* tetragonal AgLi3H8N4 (#82), +1.5% equibiaxial strain in (001): AM05 volume 9 Å³/atom
* FePt3 (P4/mmm), at 4.5 GPa: PBEsol volume 14 Å³/atom; vs expt.: FePt3 (Pm-3m) at ambient pressure: volume 14.42 Å³/atom (diffraction)